Compound	Symmetry	Case	Theory	Remark	Result	lab value
(0 1 0)-oriented Nb<sub>5</sub>VN<sub>3</sub> surface	Cm, no. 8	13.7 Å thick	PET-OMat-S (machine-learned potential)	-	surface energy 2.40 J/m2	-
TiTaSi<sub>2</sub>	Immm, no. 71	biaxially strained by +1% in the ordered crystal's own (010) plane	PBE	-	lattice constant a 3.607 Å; lattice constant b 4.514 Å; lattice constant c 7.595 Å	-
(11-20)-oriented ordered Ta<sub>0.5</sub>Nb<sub>0.5</sub>P surface	P-6m2, no. 187	8.3 Å thick	PBE	doubtful	density of states within about 0.2 eV of the Fermi level 0.517 states/eV per atom	-
Bi<sub>2</sub>Te<sub>2</sub>Se	R3m, no. 160	neutral antisite tellurium on the selenium sublattice, 35-atom supercell, elemental reference states	PET-OMat-S (machine-learned potential)	doubtful: it includes the strain energy of another functional's geometry	formation energy 0.35 eV	-
(10-10)-oriented HfTi<sub>2</sub>N<sub>3</sub> surface	P-3m1, no. 164	7.9 Å thick	PBEsol	-	mean distance to the nearest neighbour 2.018 Å; distance between the film's outermost nuclei 6.754 Å; shortest distance between two atoms 1.942 Å	-
Ta2NbGe3Si3	C2	-	LDA	-	density of states within about 0.2 eV of the Fermi level 0.375 states/eV per atom	-
Sb<sub>2</sub>S<sub>3</sub>	-	substitutional titanium impurity at the antimony site (3-fold site) in a sheet, on 1 of 12 sublattice sites	PBEsol	-	substitution energy -1.88 eV	-
Cu<sub>2</sub>WS<sub>2</sub>Se<sub>2</sub>	Cmm2, no. 35	freestanding sheet, 2L	PBEsol+U	doubtful	electron affinity 4.55 eV	-
WSSe	-	neutral vacant sulfur site (site 2 of 3) in a sheet, 27-atom simulation cell	PBE	doubtful	electron affinity 4.34 eV	-
RhGe	Pnma	(001) surface, 6.5 Å film	r2SCAN	doubtful: it includes the strain energy of another functional's geometry	surface energy 1.68 J/m2	-
EuCd2As2	P-3m1	(0001) surface, 7.3 Å film	PBE	-	largest spin moment on one atom 6.608 μB	-
(0 1 0)-oriented BaNCSCl surface	P2<sub>1</sub>/m, no. 11	7.0 Å thick	PBE	-	ionization energy 5.54 eV	-
MgIn	Amm2	-	SCAN	-	density of states within about 0.4 eV of the Fermi level 0.414 states/eV per atom	-
CoPdNi<sub>4</sub>Si<sub>12</sub>	Cmmm, no. 65	-	PBEsol	-	formation energy -0.45 eV/atom	-
Li<sub>2</sub>RhPtGa<sub>4</sub>	R-3m, no. 166	-	PET-MAD-S 1.6 (machine-learned potential)	-	elastic constant C44 26.37 GPa	-
rock-salt InP	Fm-3m	(110) surface, 5.8 Å film	rev-vdW-DF2	-	work function 4.84 eV	InP (F-43m): work function = 4.65 eV ((110) face)
GaAlN2	Cm	(010) surface, 7.9 Å film	HSE06@PBE	-	ionization energy 6.59 eV	-
fluorite-type Al2Cu	Fm-3m	-	PBE	-	lattice constant a 5.786 Å	-
rosiaite-type CaSb<sub>2</sub>O<sub>6</sub>	-	substitutional nitrogen impurity at the oxygen site, doped with 16.7% nitrogen	r2SCAN	-	lattice constant a 5.308 Å; lattice constant c 5.038 Å; mean distance from the doped site to its 2 nearest neighbours 2.074 Å; change in volume per atom 2.100 %	-
CSi<sub>7</sub>	Pmm2, no. 25	substitutional aluminum impurity at the carbon site, on 1 of 4 sublattice sites	r2SCAN+SOC	doubtful	substitution energy -0.21 eV	-
(11-20)-oriented PtCoOSe surface	R3m, no. 160	4.7 Å thick	PBE+U	-	work function 4.89 eV	-
FeCoNi	Imm2	(100) surface, 4.8 Å film	SevenNet-l3i5 (machine-learned potential)	-	surface energy 2.60 J/m2	-
PbSe	I4/mmm	Au substituting for Pb, under +1% of biaxial strain in the (001) plane, 6.25% Au	PBEsol	-	lattice constant a 4.407 Å; lattice constant c 5.987 Å; mean distance from the doped site to its 6 nearest neighbours 2.967 Å; change in volume per atom -1.388 %	-
(1 0 0)-oriented ordered Hf<sub>0.25</sub>Ti<sub>0.75</sub> surface	Imm2, no. 44	9.0 Å thick	revPBE	-	work function 2.56 eV	-